Simulation summary

| Compound | Symmetry | System | Method | Remark | Result | measured |
|---|---|---|---|---|---|---|
| α-B6O | - | - | HSE06+D3 | - | a-axis length 5.332 angstrom; cell length c 12.173 angstrom | a = 5.367, c = 12.325 Å |
| hexagonal ReB2 | - | - | revTPSS | - | C33 1070 GPa; C44 284 GPa; C66 247 GPa | C33 = 1023 GPa (hexagonal ReB2 type, 295 K, resonant ultrasound spectroscopy), C44 = 269 GPa (hexagonal ReB2 type, 295 K, resonant ultrasound spectroscopy), C66 = 241 GPa (hexagonal ReB2 type, 295 K, resonant ultrasound spectroscopy) |
| sillenite Bi12TiO20 | - | - | optB88-vdW | - | a-axis length 10.247 angstrom | a = 10.176 Å (γ, bcc sillenite) |
| B1 RbCl | - | - | PBE+D3 | without LO-TO splitting | highest optical phonon frequency at Γ 115 cm-1 | RbCl (Fm-3m): highest zone-centre phonon = 118 cm⁻¹ (film, far-infrared transmission) |
| ZrIr | Pm-3m | - | vdW-DF3-opt2 | - | heat of formation -0.81 eV/atom | - |
| 9R-BaRuO3 | - | - | r²SCAN0 | - | V/N 13.9 A^3/atom | volume = 13.78 Å³/atom (diffraction) |
| cubic elpasolite Cs2KMnF6 | - | - | DFT (LDA) | - | bulk modulus B_0 49 GPa | - |
| alpha-SnSe | Pnma | - | HSE06+D3 | - | modulus of elasticity in shear (isotropic) 28.3 GPa; tensile modulus (isotropic) 69.2 GPa; effective isotropic Poisson ratio 0.223; C11 87.5 GPa; C12 17.8 GPa; C13 21.0 GPa | shear modulus = 9.7 GPa (ultrasonic pulse echo), Young's modulus = 26.4 GPa (ultrasonic pulse echo), Poisson's ratio = 0.37 (ultrasonic pulse echo) |
| defect chalcopyrite CdGa2S4 | - | - | DFT-r2SCAN | - | a-axis length 5.596 angstrom; cell length c 10.209 angstrom | a = 5.577, c = 10.08 Å (thiogallate) |
| CaC2 | I4/mmm | - | DFT-PBE | - | a-axis length 3.891 angstrom; cell length c 6.391 angstrom | a = 3.89, c = 6.38 Å (I, tetragonal) |
| Heusler Ni2VGa | - | - | HSEsol | - | heat of formation -0.35 eV/atom | - |
| C | Fd-3m | - | optB86b-vdW | the same as without the splitting, since it has no polar mode | highest zone-centre mode frequency (LO/TO splitting included) 1295 cm-1 | zone-centre LO phonon = 1330 cm⁻¹ (diamond) |
| Fe2P-type Pt2Ge | P-62m | - | MACE-MPA-0 (a learned potential that was trained on PBE), at its own relaxed structure and not DFT's | - | V/N 15.7 A^3/atom | - |
| tetragonal TlSe | I4/mcm | on the r2SCAN+rVV10 structure | PBE0 | - | calculated band gap 1.06 eV | band gap = 0.73 eV (tetragonal, single crystal, indirect, optical absorption) |
| tetragonal CsAuI3 perovskite | I4/mmm | - | PBE+D3 | - | a-axis length 8.230 angstrom; cell length c 12.016 angstrom | a = 8.284, c = 12.092 Å (297 K, diffraction) |
| berndtite (SnS2) | P-3m1 | - | HSEsol | - | calculated band gap 2.39 eV | band gap = 2.22 eV (CdI2 type, single crystal, 300 K, indirect, allowed transitions, optical absorption) |